Computed values

Crystal; Space group; Case; measured; Method; Remark; Result
intermetallic TiZnMg2; P4/mmm; -; -; PBEsol; -; lowest ω_opt(Γ) (< 0 if imaginary) 146.1 cm⁻¹
intermetallic Mn5Fe; Amm2; -; -; MEAM (force field); -; "Voigt–Reuss–Hill shear modulus 36.54 GPa; Young's modulus (Voigt–Reuss–Hill average) 100.9 GPa; Poisson's ratio from the Hill-averaged bulk and shear moduli 0.381; longitudinal sound velocity v_l (polycrystalline) 5.055 km s⁻¹; polycrystalline transverse sound velocity 2.219 km s⁻¹; elastic Debye temperature θ_D 322.9 K"
gold zinc fluoride (Au2Zn2F7); C2/m; -; -; r2SCAN; doubtful: it includes the strain energy of another functional's geometry; formation energy -1.65 eV/atom
CaMgTa4O10; Amm2; -; -; PBEsol; -; formation energy -2.55 eV/atom
intermetallic NbIr2Al3; P4/mmm; -; -; PET-OMat-S (machine-learned potential); -; "Voigt–Reuss–Hill shear modulus 99.88 GPa; Young's modulus (Voigt–Reuss–Hill average) 254.6 GPa; stiffness matrix element C11 344.7 GPa; stiffness matrix element C12 99.41 GPa; stiffness matrix element C13 136.9 GPa; stiffness matrix element C33 260.8 GPa"
NaMg2AlSeS3; Cm; (010) biaxial strain, ε = -1%; -; PBEsol; -; "E(ε) − E(0) 0.654 meV per atom; mean in-plane normal stress in the tension-positive convention -0.389 GPa"
hafnium tin platinum selenide (HfSnPtSe6); R3; -; -; rev-vdW-DF2; -; harmonic mean of the directional hole effective masses 0.410 m_0
hexagonal molybdenum disilicide; -; (10-10) biaxial strain, ε = -0.8%; unstrained MoSi2 (I4/mmm): volume 13.42 Å³/atom (diffraction); BEEF-vdW; -; V/N 13.3 Å³/atom
cadmium selenide; Fm-3m; [110]–[001] shear strain: +5.4%; -; MS-B86bl; doubtful: the average over energy may be far from the value at the Fermi level itself, and can even change the other way; N(E) within ~0.2 eV of E_F 0.224 states/eV per atom
ScGe2BiTe5; P3m1; -; -; optPBE-vdW; -; V/N 31.0 Å³/atom
BaGd2S3; C2/m; -; -; HSE06; -; V/N 24.6 Å³/atom
Pb2STe; Cmmm; -; -; PBEsol; doubtful: it relaxed to a cell whose proportions differ from the given one's by over 8%; V/N 29.4 Å³/atom